Calculated properties

tetragonal Cu2CdGeSe4 / r2SCAN / volume per atom 23.1 Å3/atom
Li2O (Fm-3m, no. 225), at 1.5 GPa / rigid-ion Morse (force field) / volume per atom 8.1 Å3/atom [measured: Li2O (Fm-3m) at ambient pressure: volume 8.23 Å³/atom (diffraction)]
Sc2Bi2Se3 (R-3m, no. 166) / PBE+D3(BJ) / volume per atom 26.0 Å3/atom
ordered SrZr0.5Ti0.5O3 (I4/m, no. 87), at 6 GPa / r2SCAN+rVV10 / volume per atom 12.4 Å3/atom
Ba2ZrSnSe6 (P4/mmm, no. 123) / SevenNet-l3i5 (machine-learned potential) / volume per atom 30.4 Å3/atom
ScNi5 (P6/mmm, no. 191), -1.2% biaxial strain in the (10-10) plane / SevenNet-0 (machine-learned potential) / volume per atom 12.6 Å3/atom [measured: unstrained ScNi5 (P6/mmm): volume 12.34 Å³/atom (diffraction)]
argutite (GeO2) / LDA / volume per atom 9.1 Å3/atom [measured: volume 9.23 Å³/atom (diffraction)]
PbSnSSe (P4/mmm, no. 123) / LDA / volume per atom 25.1 Å3/atom
BN (P-6m2, no. 187) / rev-vdW-DF2 / volume per atom 8.8 Å3/atom [measured: BN (F-43m): volume 5.91 Å³/atom (diffraction)]
Ba2SrZr2SnO9 (P3m1, no. 156), -1% biaxial strain in the (0001) plane / rigid-ion Morse (force field) / volume per atom 14.2 Å3/atom
ordered AuGaS1.5Se0.5 (Pm, no. 6) / PET-MAD-S 1.6 (machine-learned potential) / volume per atom 19.2 Å3/atom
TiVO4 (P-421m) / PET-OMat-S (machine-learned potential) / volume per atom 10.5 Å3/atom
cubic Na3Bi / PBEsol / volume per atom 27.5 Å3/atom
ordered Sn0.2Si0.8C (R3m, no. 160) / PET-OMat-S (machine-learned potential) / volume per atom 11.6 Å3/atom
ordered Cd0.4Zn0.6S0.8Se0.2 (R3m, no. 160) / PBEsol / volume per atom 22.0 Å3/atom
Co2PdPtCu4 (P4mm, no. 99), at 10 GPa / CHGNet 0.3.0 (machine-learned potential) / volume per atom 12.0 Å3/atom
ordered In0.5Ga0.25Al0.25N (Cm, no. 8) / PBE / volume per atom 13.6 Å3/atom
ordered CdS0.75Se0.25 (Pmm2, no. 25), +0.8% biaxial strain in the (001) plane / PBE / volume per atom 27.0 Å3/atom
Mg3Al4 (C2/m, no. 12) / EAM (force field) (remark: doubtful: it relaxed to a cell whose proportions differ from the given one's by over 8%) / volume per atom 19.1 Å3/atom
inverse spinel MgGa2O4 (Imma) / PBE / volume per atom 10.5 Å3/atom
SrZrO3 (Amm2, no. 38) / PBE / volume per atom 14.6 Å3/atom [measured: SrZrO3 (Pnma): volume 13.79 Å³/atom (diffraction)]
TaVO5 (Pm, no. 6) / PBE / volume per atom 12.9 Å3/atom [measured: TaVO5 (Pnma): volume 16.19 Å³/atom (diffraction)]
Ge3C (P2/m) / PBE / volume per atom 18.3 Å3/atom
hcp Tc, +2.4% uniaxial strain along [1-100] / vdW-DF-cx / volume per atom 14.2 Å3/atom [measured: unstrained Tc (P63/mmc): volume 14.30 Å³/atom (diffraction)]